We ran MS-PBEl on Bi on the Si site (Bi_Si) (site 1 of 3) in Ni₂VSi₃ (#115) (8.33% Bi-doped) and found that its N(E) within ~0.4 eV of E_F is 0.481 states/eV per atom and its spin polarisation of the electronic states near the Fermi level is 32.52 %.

When B19 VPt (Pmma) is calculated with DFT (PBEsol), the N(E) within ~0.4 eV of E_F is 0.990 states/eV per atom.

We ran DFT (PBEsol) on C on the O site (C_O) (3-fold site) in gadolinium tantalate (GdTaO₄) (#13) (12.5% C-doped) and found that its cell length a is 5.175 Å, its lattice parameter b is 5.497 Å, its unit-cell edge length c is 5.334 Å, its mean nearest-neighbor distance d_NN of the dopant site is 2.114 Å and its relative change in volume per atom is 1.214 %.

When TiTa₂C₃ (#47) is calculated with r2SCAN meta-GGA, the N(E) within ~0.4 eV of E_F is 0.301 states/eV per atom.

We ran r2SCAN meta-GGA on RbScGeCl6 (P312) and found that its volume is 31.4 Å³ per atom.

When Ge on the Sb site (Ge_Sb) (4-fold site) in Zn₇Ru₉Sb₈ (#225) (substituted fraction x = 1/8) is calculated with HSE06 hybrid DFT, the substitution energy is 0.78 eV.

We ran SOGGA on AlPd₁₂Sc₃ (#123) and found that its N(E) within ~0.4 eV of E_F is 0.717 states/eV per atom.

We ran DFT-LDA on the (101̄0) surface of GaCo₃Fe₂ (#164) (6.9 Å thick) (remark: doubtful: it includes the strain energy of another functional's geometry) and found that its surface energy is 3.20 J/m2.

When ordered Co₂Si₀.₂₅Ge₀.₇₅ (#6) is calculated with DFT (PBEsol), the mass density is 9.129 g/cc, the mean distance to the closest neighbouring atom is 2.324 Å, the cell length a is 4.919 Å, the lattice parameter b is 3.740 Å, the unit-cell edge length c is 7.095 Å and the β (conventional cell) is 90.11 degrees.

When Zn substituting for Ga (site 2 of 2) in VFe4Ga3 (I4/mmm) (1 in 15) is calculated with r2SCAN meta-GGA (remark: doubtful), the N(E) within ~0.4 eV of E_F is 0.799 states/eV per atom, the spin polarisation of the electronic states near the Fermi level is -44.75 %, the total magnetization of the cell is 33.17 μB and the highest spin moment of any atom is 2.123 μB.

Measurements on MgZn2O3 (alloy, P63mc) find a band gap of 3.99 eV (film, optical transmission). We ran r2SCAN meta-GGA on the (100) surface of MgZn2O3 (Pmn21) (9.7 Å film) and found that its calculated E_g^dir is 2.139 eV.

When the (1 0 0) surface of NiPd₃ (#139) (3.8 Å thick) is calculated with DFT (PBEsol), the net magnetization is 0.49 μB per atom.

When Hf₄O₅ (#87) is calculated with DFT-LDA, the N(E) within ~0.4 eV of E_F is 0.333 states/eV per atom.

We ran HSE06 hybrid DFT on Cs2KIrF6 (Fm-3m) and found that its cell length a is 9.178 Å, its mass density is 5.251 g/cc, its mean distance to the closest neighbouring atom is 2.318 Å and its shortest nearest-neighbor distance is 2.013 Å.

We ran HSE06 hybrid DFT on Ti on the Y site (Ti_Y) in MoY₆O₁₂ (#148) (substituted fraction x = 1/12) (remark: doubtful: a label or description may not fit the structure that was computed) and found that its doped-site bond distance d_avg, averaged over the 7 nearest neighbours is 2.271 Å.

When Lu₄S₅O₃ (#8) is calculated with DFT (PBEsol) (remark: doubtful: the cell and its end members may not have kept one structure), the enthalpy of mixing ΔH_mix from the C2/m end members LuO₂ and LuS₂ is 86.42 meV atom⁻¹.

When La substituting for Y in delafossite YCuO2 (R-3m) (1 in 7) is calculated with HSE06 hybrid DFT (remark: doubtful: it includes the strain energy of another functional's geometry), the substitution energy is 0.60 eV.

We ran HSE06 hybrid DFT on Sn₃Ca₉O₂ (#164) and found that its calculated width of the largest electronic gap close to E_F is 0.547 eV and its calculated E_LUMO − E_HOMO is 0.547 eV.

We ran HSE06 hybrid DFT on the (001) surface of RaPo (Fm-3m) (14.6 Å film) and found that its surface energy is 0.23 J/m2.

When a neutral Se vacancy (site 3 of 5) in Sn3GeS3Se5 (P3m1) (48-atom cell, from the pure elements) is calculated with r2SCAN meta-GGA (remark: doubtful: it includes the strain energy of another functional's geometry), the formation energy is 1.48 eV.

When La₂BaO₄ (#63) is calculated with HISS, the calculated width of the largest electronic gap close to E_F is 4.649 eV and the calculated E_LUMO − E_HOMO is 4.649 eV.

When Ba2LaO3 (C2/m) is calculated with HSE06 hybrid DFT, the N(E) within ~0.4 eV of E_F is 0.221 states/eV per atom.

We ran r2SCAN meta-GGA on the (100) surface of Sc2Se (Pnma) (3.6 Å film) and found that its workfunction is 3.46 eV.

We ran r2SCAN meta-GGA on the (11-20) surface of VW2CN2 (P-6m2) (8.5 Å film) and found that its mean distance to the closest neighbouring atom is 2.059 Å, its extent of the slab's atomic coordinates along the surface normal is 7.048 Å and its shortest nearest-neighbor distance is 1.925 Å.